Simulation summary

1. GaAl₂P₃ (Imm2, orthorhombic): PET-OMAD-S (machine-learned potential) volume 20.4 Å³ per atom
2. Ta₁₀CoIr (C2/m, monoclinic): PET-OMat-S (machine-learned potential) volume 17.2 Å³ per atom
3. ordered Mg₀.₅Cd₀.₂₅Zn₀.₂₅S (Amm2, orthorhombic): MACE-MPA-0 (machine-learned potential) volume 23.1 Å³ per atom
4. YAuTe₂ (R-3m, rhombohedral): PET-OMAD-S (machine-learned potential) volume 35.8 Å³ per atom
5. SeO3 (P21/c): rVV10 volume 14.7 Å³ per atom; vs measured: SeO3 (P-421c): volume = 15.32 Å³/atom (diffraction)
6. Ag3Sb (Pmmn): HSE volume 19.7 Å³ per atom; vs measured: volume = 19.03 Å³/atom (diffraction)
7. Cu₂AuIn (P4/mmm, tetragonal): HSE volume 15.7 Å³ per atom
8. LaAg₂Al₂ (I4/mmm, tetragonal), under uniaxial strain of +3% in the [110] direction: r²SCAN volume 21.7 Å³ per atom
9. Al₄BAs₅ (R3m, rhombohedral): GFN1-xTB (tight binding) volume 20.0 Å³ per atom
10. Ca₂AgInTe₄ (I-42m, tetragonal): r2SCAN+D4 volume 38.7 Å³ per atom
11. WN₂ (P-6m2, hexagonal): r²SCAN volume 9.5 Å³ per atom; vs measured: WN2 (R-3m): volume = 13.18 Å³/atom (diffraction)
12. Mg₂YSi₂ (P4/mmm, tetragonal), +1.6% (001) biaxial strain: GGA-PBEsol volume 20.2 Å³ per atom
13. ScAl₃O₆ (P-6m2, hexagonal): SevenNet-l3i5 (machine-learned potential) volume 10.4 Å³ per atom
14. Rb2HgF6 (Fm-3m): r²SCAN volume 17.9 Å³ per atom
15. HfSH₂ (Pmn2₁, orthorhombic): GGA-PBEsol volume 10.6 Å³ per atom
16. ordered CdSnP₀.₅Sb₁.₅ (C2, monoclinic): GGA-PBEsol volume 31.7 Å³ per atom
17. Hf3TiPb2 (Fmm2): OFR2 volume 21.9 Å³ per atom
18. SrAlN (P4/nmm, tetragonal): r²SCAN volume 18.7 Å³ per atom
19. TiNb2Al9 (Fmmm): HSE volume 15.7 Å³ per atom
20. Mg₃Sc₂Os (P4/mmm, tetragonal): SevenNet-0 (machine-learned potential) volume 20.7 Å³ per atom
21. Ga₄N₃As (P3m1, trigonal), +3% (10-10) biaxial strain: GFN1-xTB (tight binding) volume 16.3 Å³ per atom
22. YZrCu2Ga2 (P-6m2): optB88-vdW volume 18.0 Å³ per atom
23. V₂MoTe₆ (C2/m, monoclinic): LDA volume 23.9 Å³ per atom
24. MoRh₂ (Cmcm, orthorhombic): r2SCAN+rVV10 volume 14.1 Å³ per atom